Computed values

- Ca4ZnO5 (calcium zinc oxide) in I4: r2SCAN meta-GGA calculated lowest direct band-gap energy E_dir 3.950 eV
- RbK2ReO4 (rubidium potassium rhenium oxide) in I-4, biaxially strained by +1.6% in the (001) plane, cell otherwise fixed: HSE06 hybrid DFT calculated lowest direct band-gap energy E_dir 3.423 eV, ΔE vs. the undeformed cell 2.977 meV/atom, mean in-plane normal stress in the tension-positive convention 1.422 GPa
- monoclinic copper germanium sulphide, biaxially strained by -1.5% in the (001) plane: HISS calculated lowest direct band-gap energy E_dir 2.017 eV, ΔE vs. the undeformed cell 4.359 meV/atom, mean in-plane normal stress in the tension-positive convention -2.561 GPa [expt.: unstrained Cu2GeS3 (Cc): band gap 1.65 eV (powder, 295 K, quantum-efficiency edge)]
- NaIF in I4/mmm: DD-RSH-CAM calculated lowest direct band-gap energy E_dir 3.116 eV
- CdZn2Se3 (cadmium zinc selenide) in P3m1, at a pressure of 4.5 GPa: QSGW calculated lowest direct band-gap energy E_dir 2.651 eV
- AgCd2GaSe4 in I-42m: vdW-DF-cx calculated lowest direct band-gap energy E_dir 0.334 eV [expt.: AgCd2GaSe4 (Pmn21): band gap 1.7 eV (293 K, optical absorption edge)]
- barium carbonate in R32, lattice parameters set to SrCO3 values: DD-PBE0 calculated lowest direct band-gap energy E_dir 8.149 eV
- Ruddlesden–Popper Cs2PbCl2I2: HSE06 hybrid DFT calculated lowest direct band-gap energy E_dir 3.151 eV [expt.: optical gap 3.04 eV (direct, exciton absorption subtracted, UV-vis diffuse reflectance)]
- Li2MgGeTe4 in I-4, biaxially strained by +2% in the (001) plane: HSE06 hybrid DFT calculated lowest direct band-gap energy E_dir 2.147 eV
- Cs2Rb2BeAsP in R3m, biaxially strained by +2.25% in the (0001) plane: PBEsol+D3(BJ)+SOC calculated lowest direct band-gap energy E_dir 0.783 eV
- SnPbAuI7 (tin lead gold iodide) in P1: TPSS calculated lowest direct band-gap energy E_dir 1.011 eV
- aluminium monotelluride in R3m: HSE06+D3(BJ) calculated lowest direct band-gap energy E_dir 2.431 eV
- Ca2OTe in P4/nmm: HSE06 hybrid DFT calculated lowest direct band-gap energy E_dir 2.785 eV
- γ-trigermanium tetranitride, +1.5% [111] uniaxial strain: DFT-LDA calculated lowest direct band-gap energy E_dir 1.943 eV
- Hf2GeTiO8 in Cmm2: HSE06 hybrid DFT calculated lowest direct band-gap energy E_dir 3.793 eV
- Sb4Se4TeS in P2/m, -0.5% biaxial strain in the (001) plane: r2SCAN meta-GGA calculated lowest direct band-gap energy E_dir 0.279 eV
- LiCdPO4 in I-4: TASK calculated lowest direct band-gap energy E_dir 5.982 eV
- SrPb5Te6 (strontium lead telluride) in C2/m: HSE06 hybrid DFT calculated lowest direct band-gap energy E_dir 1.548 eV
- Cd3PBrI2 in Pm: MS-PBEl calculated lowest direct band-gap energy E_dir 1.614 eV
- SrZnGa2O5 (strontium zinc gallium oxide) in C2: HSE06 hybrid DFT calculated lowest direct band-gap energy E_dir 3.516 eV
- Al3PSb2 in P3m1: HSE06 hybrid DFT calculated lowest direct band-gap energy E_dir 0.998 eV
- CdZnSSe in P3m1, -2.4% biaxial strain in the (0001) plane, other dimensions held: HSE06 hybrid DFT calculated lowest direct band-gap energy E_dir 2.273 eV, ΔE vs. the undeformed cell 12.61 meV/atom, mean in-plane normal stress in the tension-positive convention -3.632 GPa [expt.: Cd0.5Zn0.5S0.5Se0.5 (wurtzite, P63mc): band gap 2.43 eV (film, 300 K, optical transmission)]
- Al5N2As3 in I-4m2: HSE06 hybrid DFT calculated lowest direct band-gap energy E_dir 2.135 eV, hole conductivity effective mass (directional harmonic mean) 0.406 m_e
- LaLuCu2O2Se2 in P4mm, on the lattice of LaLuCu2O2Te2: HSE06 hybrid DFT calculated lowest direct band-gap energy E_dir 1.591 eV